Calculated properties

Formula & Space group & Theory & Remark & Result & experiment \\
\hline
half-Heusler ScPtSb & No. 216 & the RPA on formation and cohesion (on PBEsol's orbitals) & - & E$_f$ (RPA) -1.24 eV/atom & - \\
CeTi2O6 & C2/c & the RPA on formation and cohesion (on PBEsol's orbitals) & from hcp Ti & E$_f$ (RPA) -3.27 eV/atom & CeTi2O6 (C2/m): formation enthalpy = -2949 kJ/mol (298 K, oxide melt drop solution calorimetry) \\
LaRu$_2$Si$_2$ & No. 139 & the RPA on formation and cohesion (on PBEsol's orbitals) & - & E$_f$ (RPA) -0.83 eV/atom & - \\
hexagonal lanthanum(III) bromide & - & the RPA on formation and cohesion (on PBEsol's orbitals) & - & E$_f$ (RPA) -2.21 eV/atom & formation enthalpy = -208 kcal/mol (298 K) \\
ZrAl & No. 123 & the RPA on formation and cohesion (on PBEsol's orbitals) & from hcp Zr & E$_f$ (RPA) -0.47 eV/atom & ZrAl (Cmcm): formation enthalpy = -85 kJ/mol \\
Ni$_2$Ga & No. 194 & the RPA on formation and cohesion (on PBEsol's orbitals) & - & E$_f$ (RPA) -0.32 eV/atom & - \\
B2 nickel monoaluminide & No. 221 & the RPA on formation and cohesion (on PBE's orbitals) & - & E$_f$ (RPA) -0.60 eV/atom; E$_{coh}$ (RPA) 4.23 eV/atom & formation enthalpy = -28.3 kcal/mol (CsCl type, 298 K) \\
LaPd$_2$Al$_3$ & No. 191 & the RPA on formation and cohesion (on PBEsol's orbitals) & - & E$_f$ (RPA) -0.87 eV/atom & - \\
Zr2Zn & I4/mmm & the RPA on formation and cohesion (on PBEsol's orbitals) & from hcp Zr & E$_f$ (RPA) -0.19 eV/atom & - \\
Li$_2$Ca$_5$B$_2$N$_6$ & No. 10 & the RPA on formation and cohesion (on PBEsol's orbitals) & - & E$_f$ (RPA) -0.99 eV/atom; E$_{coh}$ (RPA) 4.35 eV/atom & - \\
YPtZn$_2$ & No. 63 & the RPA on formation and cohesion (on PBEsol's orbitals) & - & E$_f$ (RPA) -0.75 eV/atom & - \\
Ni$_6$Si$_2$B & No. 189 & the RPA on formation and cohesion (on PBEsol's orbitals) & - & E$_f$ (RPA) -0.38 eV/atom & - \\
LiLaSiO$_4$ (lithium lanthanum orthosilicate) & No. 33 & the RPA on formation and cohesion (on PBEsol's orbitals) & - & E$_f$ (RPA) -3.17 eV/atom & - \\
La2Pt2Sn & P4/mbm & the RPA on formation and cohesion (on PBEsol's orbitals) & from white Sn & E$_f$ (RPA) -1.07 eV/atom & - \\
Au2TiAl & Fm-3m & the RPA on formation and cohesion (on PBEsol's orbitals) & from hcp Ti & E$_f$ (RPA) -0.47 eV/atom & - \\
NaCdIn & P-6m2 & the RPA on formation and cohesion (on PBEsol's orbitals) & from fcc In & E$_f$ (RPA) -0.13 eV/atom & - \\